Q: What does DFT-LDA give for the Ge2BiSbTe5 (010) surface (Cm, No. 8) (6.1 Å thick film)?
A: The electron affinity (EA) is 3.96 eV.

Experimentally, BN (cubic, F-43m) has an electron affinity of -0.3 eV.
Task: estimate the DFT-LDA result for an atomically thin sheet of boron nitride (BN) (Fmm2, No. 42) (1L).
Answer: electron affinity (EA) 1.48 eV

Task: estimate the HSE06 hybrid DFT result for neutral Te on the Pb site in a sheet of PbSiCTe (36 atoms per supercell) (remark: doubtful).
Answer: electron affinity (EA) 3.14 eV

Q: What does HSEsol give for an atomically thin sheet of Bi2Sb2Se3Te3 (remark: doubtful)?
A: The electron affinity (EA) is 4.79 eV.

Task: estimate the PBE+D3(BJ) result for the In2BAs3 (11-20) surface (P3m1, No. 156) (4.1 Å thick film).
Answer: electron affinity (EA) 3.81 eV

Task: estimate the rev-vdW-DF2 result for an atomically thin sheet of 2H-WSSe (P6_3mc, No. 186) (layer count 2) (remark: doubtful).
Answer: electron affinity (EA) 3.44 eV

Task: estimate the HSEsol result for an atomically thin sheet of Sb2OTe2 (C2/m, No. 12) (layer count 2).
Answer: electron affinity (EA) 4.15 eV

Task: estimate the RPBE+D3 result for an atomically thin sheet of Bi2Sb2S3Te3.
Answer: electron affinity (EA) 4.58 eV

Q: What does HSE06 hybrid DFT give for the (11-20) surface of In2NP (P3m1) (7.8 Å film)?
A: The electron affinity (EA) is 4.43 eV.

Task: estimate the PBE+rVV10L result for an atomically thin sheet of molybdomenite (lead(II) selenite) (layer count 3).
Answer: electron affinity (EA) 3.00 eV

Task: estimate the HSE06@PBE result for a (001)-oriented film of dibarium stannate (Ba2SnO4) (thickness t ≈ 13 Å).
Answer: electron affinity (EA) 1.06 eV

Task: estimate the DFT (PBE) result for an atomically thin sheet of germanium(II) sulfide (GeS).
Answer: electron affinity (EA) 3.34 eV

Measurements on V2O5 (Pmmn) find an electron affinity of 6.46 eV.
Q: What does DFT-LDA give for the (010) surface of divanadium pentoxide (V2O5) (Pmmn, No. 59) (5.8 Å thick film)?
A: The electron affinity (EA) is 5.51 eV.

Q: What does HSE06 hybrid DFT give for the PbCdSeTe (11-20) surface (R3m, No. 160) (4.3 Å thick film)?
A: The electron affinity (EA) is 3.16 eV.

Q: What does DFT (PBEsol) give for the SrCdSnH2 (11-20) surface (P3m1, No. 156) (9.5 Å thick film)?
A: The electron affinity (EA) is 3.81 eV.

Task: estimate the r2SCAN meta-GGA result for the (010) surface of CsBaI3 (Pnma) (5.2 Å film).
Answer: electron affinity (EA) 1.92 eV

Q: What does PBEsol+D3 give for an atomically thin sheet of BiSb3S3Te3 (Cm, No. 8) (1L) (remark: doubtful)?
A: The electron affinity (EA) is 4.57 eV.

Task: estimate the DFT-LDA result for an atomically thin sheet of boron monophosphide (BP) (P6_3/mmc, No. 194) (layer count 3).
Answer: electron affinity (EA) 5.29 eV

Task: estimate the LAK result for the (11-20) surface of Pb2SSe (R-3m) (4.2 Å film).
Answer: electron affinity (EA) 2.96 eV

Q: What does r2SCAN+rVV10 give for an atomically thin sheet of SnPtS4 (P2/m, No. 10) (1L)?
A: The electron affinity (EA) is 4.96 eV.

Task: estimate the rev-vdW-DF2 result for an atomically thin sheet of ordered PbTe0.75Se0.25 (remark: doubtful).
Answer: electron affinity (EA) 3.27 eV

Q: What does DFT (PBEsol) give for a sheet of CaMg2I6?
A: The electron affinity (EA) is 2.85 eV.

Q: What does DFT (PBEsol) give for the (001) surface of germanium (Ge) (18.7-Å-thick slab passivated with hydrogen)?
A: The electron affinity (EA) is 3.83 eV.

Q: What does PBE0@PBE give for the (010) surface of indium monoiodide (InI) (Cmcm, No. 63) (6.2 Å thick film)?
A: The electron affinity (EA) is 2.06 eV.

Q: What does HSE06 hybrid DFT give for the ordered Hf0.5Zr0.5O2 (001) surface (P2_1, No. 4) (10.5 Å thick film)?
A: The electron affinity (EA) is 1.42 eV.

Q: What does DFT (PBEsol) give for the (010) surface of MgCdZn2O4 (Amm2) (7.9 Å film)?
A: The electron affinity (EA) is 5.58 eV.

Task: estimate the DFT (PBEsol) result for the matlockite PbFCl (100) surface (8.1 Å thick film).
Answer: electron affinity (EA) 2.93 eV

Q: What does SCAN give for the (11-20) surface of InAlSb2 (P3m1) (8.9 Å film)?
A: The electron affinity (EA) is 3.90 eV.

Q: What does DFT (PBE) give for the Mg5ZnO6 (10-10) surface (P31m, No. 157) (5.0 Å thick film)?
A: The electron affinity (EA) is 2.82 eV.

Experimentally, ZnO (P63mc) has an electron affinity of 4.42 eV (photoemission ionisation energy minus band gap).
Task: estimate the DFT-LDA result for the (100) surface of zinc monoxide (ZnO) (P4_2/mnm, No. 136) (11.0 Å thick film).
Answer: electron affinity (EA) 4.66 eV

Q: What does DFT-LDA give for an atomically thin sheet of tungsten(IV) selenide (WSe2)?
A: The electron affinity (EA) is 3.69 eV.

When SnSe (orthorhombic (GeS-type, Pnma)) is measured, the electron affinity is 4.03 eV ((100) face, photoemission plus optical absorption).
Task: estimate the r2SCAN meta-GGA result for the (001) surface of rock-salt SnSe (Fm-3m) (6.0 Å film).
Answer: electron affinity (EA) 3.33 eV